## rock-salt europium selenide
DFT (r2SCAN) results
lattice constant a: 6.122 Å
experiment: a = 6.19 Å

## C15 ZrZn₂ (Fd3̄m)
vdW-DF-cx results
lattice constant a: 7.302 Å
experiment: a = 7.396 Å (MgCu2 (C15) type, at 35 at.% Zr)

## osmium digermanide (OsGe₂) (C2/m)
r2SCAN-L results
lattice constant a: 9.045 Å
lattice constant b: 3.135 Å
lattice constant c: 7.737 Å
cell angle β: 119.27 degrees

## Tl₂Hg₃S₄ (C2/c)
rVV10 results
lattice constant a: 11.804 Å
lattice constant b: 6.839 Å
lattice constant c: 13.320 Å
cell angle β: 115.13 degrees

## Cs2SnI6 (Fm-3m)
r2SCAN+D4 results
lattice constant a: 11.730 Å
experiment: a = 11.628 Å (cubic, powder, 298 K, XRD Rietveld refinement)

## rutile FeF2 (P42/mnm)
DFT (r2SCAN) results
lattice constant a: 4.661 Å
lattice constant c: 3.339 Å
experiment: a = 4.69, c = 3.31 Å (rutile)

## K₃Cr₂P₃S₁₂ (P2₁/c)
r2SCAN+D3 results
lattice constant a: 9.696 Å
lattice constant b: 11.966 Å
lattice constant c: 19.281 Å
cell angle β: 113.64 degrees

## potassium hexaboride (KB₆) (Pm3̄m)
rVV10 results
lattice constant a: 4.213 Å
experiment: a = 4.232 Å